First-principles data

Formula & Symmetry & Case & expt. & Method & Remark & Result \\
\hline
orthorhombic In₂GaSb₃ & Cmc2₁, No. 36 & - & - & DFT-r2SCAN & - & formation energy -0.22 eV/atom \\
tetragonal Rb₂TeO₄ (rubidium tellurate) & I-42m, No. 121 & - & - & DFT-r2SCAN & - & volume 29.5 Å³/atom \\
tetragonal HfIr₂Cu & P4/mmm, No. 123 & - & - & DFT-HSE06 & without LO-TO splitting & highest zone-center phonon frequency 206 cm-1 \\
rhombohedral Ge₂Bi₂Se₅ & R3m, No. 160 & - & - & rVV10 & - & formation energy -0.30 eV/atom \\
rhombohedral GaAl₂BAs₄ & R3m, No. 160 & - & - & GFN1-xTB (tight binding) & - & volume 20.1 Å³/atom \\
orthorhombic Ga₄AlP₄Sb & Imm2, No. 44 & (001) in-plane biaxial strain of -2% & - & DFT-r2SCAN & without LO-TO splitting & highest zone-center phonon frequency 453 cm-1 \\
orthorhombic Nb₃MoCN₂ & Imm2, No. 44 & - & - & DFT-PBEsol & - & volume 11.6 Å³/atom \\
tetragonal MgAlGaSnAs₄ & I-4, No. 82 & pressure: 1 GPa & - & DFT-r2SCAN & - & calculated smallest direct gap 1.320 eV \\
monoclinic LuScNb₂O₈ & Cm, No. 8 & cell parameters taken from LuAlNb₂O₈ & - & DFT-HSE06 & - & mean distance to the nearest neighbour 1.908 Å; mean distance from the Sc site to its 6 nearest neighbours 2.081 Å \\
tetragonal NaO₄Cl & I-42m, No. 121 & - & NaO4Cl (Cmcm): formation enthalpy = -382.8 kJ/mol (powder, 298.15 K, solution calorimetry) & MS2 & - & formation energy -0.60 eV/atom \\
orthorhombic InAl₆P₇ & Imm2, No. 44 & - & - & DFT-HSE06 & doubtful & mean electron effective mass 0.33 m_e \\
monoclinic Zn₂Cd₂STe₃ & C2, No. 5 & - & - & DFT-HSE06 & - & longitudinal speed of sound in a polycrystal 3.710 km/s; transverse speed of sound in a polycrystal 1.928 km/s; elastic Debye temperature 208.2 K \\
orthorhombic Cu₂FeSiSe₄ & Fmm2, No. 42 & - & - & DFT (LDA) & - & net magnetic moment 0.00 μB/atom \\
tetragonal LaSbO₄ (lanthanum orthoantimonate) & I4₁/a, No. 88 & - & - & DFT-PBEsol & - & elastic constant C13 76.12 GPa; elastic constant C33 167.0 GPa; elastic constant C44 33.62 GPa; Poisson's ratio (Hill average) 0.388; longitudinal speed of sound in a polycrystal 5.014 km/s; transverse speed of sound in a polycrystal 2.148 km/s \\
MgCdTe2 & Pmn21 & - & - & rSCAN & - & calculated smallest direct gap 1.927 eV \\
tetragonal Ca₂CdAl₇ & P4mm, No. 99 & - & - & PET-OMAD-S (machine-learned potential) & - & formation energy -0.19 eV/atom \\